{"formula": "Si5GeN8", "sg": "R-3m", "xc": "PBEsol", "energy of mixing from Si3N4 and Ge3N4 in the Fd-3m structure [meV/atom]": 36.70}
{"formula": "PdAu", "sg": "R-3m", "case": "neutral Pd vacancy, supercell size: 32 atoms", "xc": "PBE", "remark": "doubtful", "density of states within about 0.4 eV of the Fermi level [states/eV per atom]": 0.692}
{"formula": "GeSn5N8", "sg": "Pm", "xc": "WC", "remark": "doubtful: the gap is so narrow that the bands may be inverted", "mean electron effective mass [m_e]": 0.12}
{"formula": "SrCaPt3O8", "sg": "R3m", "xc": "SevenNet-0 (machine-learned potential)", "bulk modulus [GPa]": 123}
{"formula": "B1 KF", "case": "(001) slab, film thickness 5.3 Å", "measured": "KF (Fm-3m): ionisation energy = 10.44 eV (photoelectric threshold)", "xc": "PBE+D4", "ionization energy [eV]": 5.9}
{"formula": "lonsdaleite-type Sn", "case": "(0001) slab, hydrogen-terminated film, 7.6 Å thick", "xc": "PBEsol", "ionization energy [eV]": 4.6}
{"formula": "AcCl3", "sg": "P63/m", "case": "Sr substituting for Ac, dopant: Sr, 25%", "xc": "r2SCANh", "remark": "doubtful", "net spin moment of the cell [μB]": 0.232, "largest spin moment on one atom [μB]": 0.023}
{"formula": "HfTaNb2N4", "sg": "P3m1", "case": "C substituting for N (next to 3 Hf and 3 Nb), 1 in every 16 substituted", "xc": "PBE", "remark": "doubtful: it includes the strain energy of another functional's geometry", "substitution energy [eV]": 1.2}
{"formula": "Al5PAs4", "sg": "R3m", "case": "(11-20) slab, film thickness 8.0 Å", "xc": "PBE", "electron affinity [eV]": 4.2}
{"formula": "Mg2ZnSi2", "sg": "P2/c", "case": "(001) slab, film thickness 6.7 Å", "xc": "PBE+D4", "work function [eV]": 3.7}
{"formula": "chalcopyrite MgSiP2", "measured": "volume = 20.65 Å³/atom (diffraction)", "xc": "MACE-MPA-0 (machine-learned potential)", "volume [Å³/atom]": 21}
{"formula": "Ga3PAsSb", "sg": "P3m1", "case": "(11-20) surface, 4.1 Å film", "xc": "LDA", "ionization energy [eV]": 5.3}
{"formula": "WMoSi4", "sg": "C2/m", "xc": "PBEsol", "lattice constant a [Å]": 8.449, "lattice constant b [Å]": 3.199, "lattice constant c [Å]": 12.38, "density [g/cm³]": 8.139, "mean distance to the nearest neighbour [Å]": 2.590, "β of the conventional cell [°]": 106.9}
{"formula": "HfTi2Si3C6", "sg": "P31m", "xc": "PBE", "hole mass (harmonic mean over directions) [m_e]": 1.070, "shear modulus (Hill average) [GPa]": 75.91, "Young's modulus (Hill average) [GPa]": 198.6, "highest zone-centre vibration of the computed cell [cm⁻¹]": 773.4, "energy of mixing from HfSiC2 and TiSiC2 in the P3m1 structure [meV/atom]": -7.235, "Poisson's ratio (Hill average)": 0.308}
{"formula": "Sc2In3AlN6", "sg": "C2/m", "case": "(010) slab, film thickness 9.6 Å", "xc": "HSE06", "electron affinity [eV]": 3.2}
{"formula": "Sb2SeSTe", "sg": "P2/m", "case": "Ge substituting for Sb (next to 2 S, 1 Se and 3 Te), 1 in every 16 substituted", "xc": "MACE-MPA-0+D3(BJ) (machine-learned potential)", "substitution energy [eV]": 0.1}
{"formula": "Bi2Sb6SeS11", "sg": "Pm", "xc": "rev-vdW-DF2", "remark": "doubtful: the gap is so narrow that the bands may be inverted", "mean electron effective mass [m_e]": 0.19}
{"formula": "rock-salt KCl", "sg": "Fm-3m", "case": "O substituting for Cl, 1 in 16", "xc": "PBEsol", "net spin moment of the cell [μB]": 1, "largest spin moment on one atom [μB]": 0.945}
{"formula": "Li2Zn2PAs", "sg": "R3m", "case": "neutral Li-on-Zn antisite defect (10-fold site), +1.2% equibiaxial strain in (0001) ∥ cubic {111}, supercell size: 24 atoms", "xc": "HSE06", "calculated widest gap near the Fermi level [eV]": 1.652, "calculated gap between filled and empty levels [eV]": 0.000}
{"formula": "MgCd4S4Te", "sg": "I-4m2", "xc": "PBE", "elastic constant C33 [GPa]": 58.16, "elastic constant C44 [GPa]": 22.60, "Poisson's ratio (Hill average)": 0.350, "longitudinal speed of sound in a polycrystal [km/s]": 4.009, "transverse speed of sound in a polycrystal [km/s]": 1.924, "elastic Debye temperature [K]": 214.1}
{"formula": "In2TeSe", "sg": "Pmn21", "case": "two-dimensional crystal, 2L", "xc": "LDA", "mean electron effective mass [m_e]": 0.13}
{"formula": "FePt2Hg", "sg": "P4/mmm", "xc": "PBE", "elastic constant C12 [GPa]": 101.6, "elastic constant C13 [GPa]": 133.9, "elastic constant C33 [GPa]": 200.6, "elastic constant C44 [GPa]": 34.94, "largest spin moment on one atom [μB]": 3.102, "Poisson's ratio (Hill average)": 0.379}
{"formula": "ThCr2Si2", "sg": "I4/mmm", "measured": "ordered moment = 1.2 μB (for Cr, give or take 0.15, at 1.5 K, by neutron diffraction, on a powder)", "xc": "PBEsol", "density of states within about 0.4 eV of the Fermi level [states/eV per atom]": 0.819, "largest spin moment on one atom [μB]": 1.984}
{"formula": "VNiSi", "sg": "F-43m", "case": "(110) slab, film thickness 5.8 Å", "xc": "PET-OMat-S (machine-learned potential)", "surface energy [J/m2]": 2.1}